Computed values

intermetallic Mo2Ag2Cu [I4mm], under uniaxial strain of +2.4% in the [001] direction | revTPSS | density of states N(E) averaged over approximately E_F ± 0.2 eV 0.708 states/eV per atom
tin germanide (Sn7Ge) [I-42m] | PET-OMAD-S (machine-learned potential) (remark: without LO-TO splitting) | highest-frequency Γ mode without LO–TO splitting 154 cm⁻¹
strontium calcium fluoride (SrCa2F6) [P-31m] | evGW0@r²SCAN | calculated VBM–CBM gap 10.94 eV
YAgSSe [Cmm2], under uniaxial strain of +0.75% in the [010] direction | HSE06 | calculated smallest direct gap 1.855 eV
Rb2NaMgF6 [Fm-3m] | PBEsol (remark: doubtful: the average over energy may be far from the value at the Fermi level itself, and can even change the other way) | density of states N(E) averaged over approximately E_F ± 0.2 eV 1.617 states/eV per atom
Pb2Cd2S3Te [Pm] | HISS | calculated smallest direct gap 2.296 eV | hole effective mass (harmonic mean over directions) 0.593 m_e | modulus of rigidity (Hill average) 10.28 GPa | E_VRH 28.20 GPa | ν_H 0.371 | speed of sound (longitudinal, polycrystalline) 2.902 km/s
RbNa4CuO2Se [P4/mmm] | MACE-MPA-0 (machine-learned potential) | cell volume per atom 22.9 Å³/atom
rubidium palladium sulfide (Rb2PdS2) [Immm], under uniaxial strain of +0.5% in the [100] direction | r²SCAN+SOC | calculated smallest direct gap 1.780 eV
intermetallic ZnAg3 [Pm-3m] | r2SCAN | lowest optical phonon frequency at Γ (imaginary shown as negative) 97.97 cm⁻¹
VCuAl2 [P4/mmm] | PET-MAD-S 1.6 (machine-learned potential) | bulk modulus B 135 GPa
Ba2CaCl6 [P-62m], on the lattice of Ba2SrCl6 | PBEsol | lowest optical phonon frequency at Γ (imaginary shown as negative) 55.29 cm⁻¹ | ε_∞ (isotropic average) 3.444 | n_avg (long-wavelength limit, mean over directions) 1.856 | birefringence (n_e − n_o) -0.030
gallium phosphide (GaP) [I4mm] | HSE06 | density of states N(E) averaged over approximately E_F ± 0.2 eV 0.300 states/eV per atom | mean Fermi speed 9.293 10⁵ m/s
intermetallic CrSn2 [I4/mmm] | LDA | density of states N(E) averaged over approximately E_F ± 0.4 eV 0.682 states/eV per atom
cubic Hf3N4 [I-43d], +1.5% uniaxial strain along [110] | PBEsol | lowest optical phonon frequency at Γ (imaginary shown as negative) 96.02 cm⁻¹
intermetallic PdCu5 [P-62m] | r²SCAN+D3(BJ)-ATM | formation energy from the elements -0.04 eV/atom
tantalum gallium carbide (Ta2GaC) [R3m] | HSE06 | density of states N(E) averaged over approximately E_F ± 0.2 eV 0.291 states/eV per atom | mean Fermi speed 6.536 10⁵ m/s
nickel zirconium oxide (NiZrO3) [R-3], +1% (10-10) biaxial strain | r2SCAN | lowest optical phonon frequency at Γ (imaginary shown as negative) 165.6 cm⁻¹
MgAg2SiSe4 [Pmn2_1] | PBEsol | cell volume per atom 24.4 Å³/atom
cobalt carbide (Co2C) [Pnnm], under uniaxial strain of -2.4% in the [100] direction | HSE06 | cell volume per atom 8.6 Å³/atom; vs experimental value: unstrained Co2C (Pnnm): volume = 9.38 Å³/atom (diffraction)
intermetallic AuNi7 [Fm-3m] | r2SCAN | density of states N(E) averaged over approximately E_F ± 0.2 eV 1.158 states/eV per atom | degree of spin polarisation around E_F -76.98 % | largest single-site spin moment (m_max) 0.854 μ_B
Sr2Au4ZnAgAl4 [C2/m] | r2SCAN | density of states N(E) averaged over approximately E_F ± 0.4 eV 0.302 states/eV per atom
Cs2Rb2BeAsP [R3m], +0.75% biaxial strain in the (0001) plane | r2SCAN | static dielectric constant 8.6
barium platinum zinc germanide (BaPtZn2Ge) [I4mm] | r2SCAN | formation energy from the elements -0.59 eV/atom
Cu2SnS2Te [Imm2], at 12 GPa | r²SCANh | calculated VBM–CBM gap 1.24 eV